Computed values

trigonal Ag₃In(10-10) surface (P-3m1), d_slab = 10.4 Å
functional: DFT (LDA)
electron work function: 4.38 eV

orthorhombic ordered Ta₀.₄Nb₀.₆N (Amm2)
functional: DFT-PBEsol
D(E) averaged from about 0.4 eV below to about 0.4 eV above E_F: 0.100 states/eV per atom

TaNbC2 (P-6m2), (11-20) surface, 9.3 Å film
functional: DFT-r2SCAN
electron work function: 4.06 eV

rock salt titanium nitride (Fm-3m), carbon incorporated on the nitrogen sublattice (C_N), site fraction 1/16
functional: DFT-PBEsol
ΔE_sub: 1.89 eV

cubic AuBiNi₂ (Fm-3m)
functional: DFT-PBE
D(E) averaged from about 0.2 eV below to about 0.2 eV above E_F: 0.537 states/eV per atom
Fermi-surface average of v_F: 5.317 10⁵ m/s

coloradoite (mercury telluride), (110) surface, d_slab = 7.1 Å
functional: DFT-PBE
conduction band minimum below the vacuum level: 4.27 eV
experiment: HgTe (F-43m): electron affinity 5.5 eV

AuGaAl (R-3m), neutral Al interstitial, 24-atom cell, from the pure elements
functional: DFT-PBE
remark: doubtful: it includes the strain energy of another functional's geometry
formation energy: 1.52 eV

PtSSe (P-3m1)
functional: PBE+D3(BJ)
E_f: -0.40 eV/atom

orthorhombic Ge₂NiPt(100) surface (Pmn2₁), d_slab = 5.4 Å
functional: DFT-PBEsol
D(E) averaged from about 0.2 eV below to about 0.2 eV above E_F: 0.540 states/eV per atom

tetragonal Pb₄S₄SeSn(100) surface (I4mm), d_slab = 8.5 Å
functional: r2SCAN+rVV10
remark: doubtful: it includes the strain energy of another functional's geometry
surface energy σ: 0.40 J m⁻²

tetragonal nickel selenide (P4/nmm), two-dimensional (2D) nanosheet, 3 ML
functional: optB86b-vdW
electron work function: 5.02 eV

trigonal ordered Mg₀.₂₅Zn₀.₇₅O (P3m1)
functional: HSE06@PBE
theoretical minimum vertical band gap: 2.883 eV
experiment: Mg0.25Zn0.75O (alloy, P63mc): band gap 3.83 eV (film, optical absorption)